Computed values

At the revPBE level, Nb$_{2}$VSi$_{6}$ (C222, No. 21) shows a density of states within about 0.2 eV of the Fermi energy of 0.451 states/eV per atom. According to PBE, Zr2Nb2MoC5 (R-3m) has a cell parameter a of 3.221 Å, a lattice parameter c of 39.21 Å, a ρ of 7.411 g cm⁻³, a mean NN distance of 2.259 Å, a minimum first-shell distance around C of 2.222 Å and a maximum distance from C to its first-shell neighbors of 2.340 Å. According to r²SCAN, hexagonal gallium(III) nitride (+2.4% biaxial strain parallel to (0001)) has a cell volume per atom of 11.9 A^3/atom. Experiment gives unstrained GaN (P63mc) a volume of 11.52 Å³/atom (diffraction). At the AM05 level, LuScSi2O7 (C2) shows an electron band mass of 2.15 mₑ.